DFT results

ordered Rb0.5Na2.5As [#71] by DFT-PBEsol => volume 31 Å³ per atom
Ca5MgTe5S [#8], +0.75% biaxial strain parallel to (100) by DFT-PBEsol => volume 29 Å³ per atom
cubic YSn3 by rev-vdW-DF2 => volume 27 Å³ per atom
C16H8Te3 [#19] by r2SCAN+rVV10 => volume 13 Å³ per atom
La2Y3LuO9 [#156], -1.6% biaxial strain parallel to (10-10) by hybrid DFT (HSE06) => volume 14 Å³ per atom
CdAs2 [#98], -1.6% biaxial strain parallel to (100) by DFT-PBEsol => volume 24 Å³ per atom
pyrochlore TlTaO3 by MACE-MPA-0 (machine-learned potential) => volume 16 Å³ per atom
B2PN [#122] by Hartree-Fock => volume 9 Å³ per atom
Ba2AgTl4Al3 [#115] by PET-OMat-S (machine-learned potential) => volume 29 Å³ per atom
AuAgCl6 [P312], at 1.5 GPa by PET-MAD-S 1.6+D3(BJ) (machine-learned potential) => volume 22 Å³ per atom
Ti3CoPt2Si3 [#156] by MACE-MPA-0 (machine-learned potential) => volume 16 Å³ per atom
TaV2C2 [#71] by r2SCAN-L => volume 11 Å³ per atom
CrPd8 [#139], AFM stacking of FM (110) layers by DFT-PBEsol => volume 14 Å³ per atom
Cu4ZnSn [#2] by DFT-PBEsol (remark: doubtful: it relaxed to a cell whose proportions differ from the given one's by over 8%) => volume 14 Å³ per atom
Ca2BiTaO6 [C2/m] by DFT-PBEsol => volume 14 Å³ per atom
1T-TaS2 by rev-vdW-DF2 => volume 19 Å³ per atom; vs experiment: TaS2 (Fmm2): volume = 35.06 Å³/atom (diffraction)
6H-Ba4Ta2O9 [#176], [1-100] axis strained uniaxially by +2.4% by SevenNet-l3i5 (machine-learned potential) => volume 18 Å³ per atom; vs experiment: unstrained Ba4Ta2O9 (P63/m): volume = 17.83 Å³/atom (diffraction)
Ba2GaO3Br [#129], at a pressure of 6 GPa by DFT-PBEsol => volume 17 Å³ per atom
ordered Ga0.5Al0.5P0.5As0.5 [#25], at a pressure of 1.5 GPa by DFT-PBEsol => volume 21 Å³ per atom
Hf3ScBi2As2 [P3m1] by PET-OMAD-S (machine-learned potential) => volume 22 Å³ per atom
GeSi8C3 [#156] by DFT-PBEsol => volume 15 Å³ per atom
CoRu8 [#139] by DFT-PBEsol => volume 13 Å³ per atom
Li3VTe4 [P-43m] by hybrid DFT (HSE06) => volume 36 Å³ per atom
CaScCuS3 [Cmcm] by MACE-MPA-0 (machine-learned potential) => volume 19 Å³ per atom
TiO2 [#180] by hybrid DFT (HSE06) => volume 20 Å³ per atom; vs experiment: TiO2 (P42/mnm): volume = 10.41 Å³/atom (diffraction)
MgZn6S7 [#160] by hybrid DFT (HSE06) => volume 20 Å³ per atom
K2NiF4-type Ca2SiO4 by DFT (r2SCAN) => volume 11 Å³ per atom; vs experiment: Ca2SiO4 (P21/c): volume = 12.32 Å³/atom (diffraction)
MgMnSn2O6 [R3] by DFT-PBEsol => volume 12 Å³ per atom
CdTiTeO6 [#162] by DFT (r2SCAN) => volume 13 Å³ per atom
MnAu3Al [#11] by hybrid DFT (HSE06) => volume 17 Å³ per atom
Ge6S3Se2Te [#8], +2.4% biaxial strain parallel to (001) by DFT-PBEsol => volume 22 Å³ per atom
Pt7Pb [#225] by SCAN => volume 16 Å³ per atom